Crystal, Space group, System, Theory, Volume [Å³/atom], experiment
ZrTa2SiC2, P63mc, -, r²SCAN, 13.5, -
CdRbP, P-6m2, -, PET-OMAD-S (machine-learned potential), 29.5, -
Fr2Se2S, Cmc21, -, GGA-PBEsol, 37.8, -
BaSr3SiGe3, Pmm2, -, PET-MAD-S 1.6 (machine-learned potential), 29.6, -
Al2C3N6, R-3c, -, MS-PBEl, 10.9, -
W2SO5, P4mm, +1.5% biaxial strain in the (110) plane, HSE, 19.8, -
ZnAsInS4, Imma, -, PET-MAD-S 1.6+D3(BJ) (machine-learned potential), 20.7, -
In2PSb, Cm, -, r²SCAN, 30.1, -
Hg2Cu3, C2/m, -, r²SCAN, 15.4, -
SnPb2SrTe4, P4/mmm, -, HSE, 34.8, -
Zn2Pd2MgBa, P-3m1, -, r²SCAN, 21.5, -
Pd2LaMgSi, I-4m2, -, GGA-PBEsol, 19.3, -
YP5, P21/m, -0.8% uniaxial strain along [010], r²SCAN, 20.4, -
RuCrZrV, P4mm, -, OFR2, 14.7, -
WO3, Pbcm, -, HISS, 13.6, WO3 (P21/c): volume 13.22 Å³/atom (diffraction)
TaNbV3, Cm, -, HSE, 15.2, -
RuMoTi2, Fm-3m, -, PET-OMAD-S (machine-learned potential), 14.6, -
Cu2LiNaS2, Imm2, -, r2SCAN+D3(BJ), 15.8, -
Ga2S2Te, Cc, +1.5% uniaxial strain along [100], r2SCAN+SOC, 26.3, -
Ta2O5, C2/m, at 12 GPa, PET-OMAD-S (machine-learned potential), 12.7, Ta2O5 (Pmmm) at ambient pressure: volume 12.73 Å³/atom (diffraction)
Pb4SnSe3Te2, R3m, -, r²SCAN, 31.1, -
Al3Ru2Cd, P4/mmm, -, DFT-LDA, 14.5, -
SiC, P3m1, -, r²SCAN, 10.3, SiC (R3m): volume 10.33 Å³/atom (diffraction)
AlScBi2O6, R3, -, r²SCAN, 12.4, -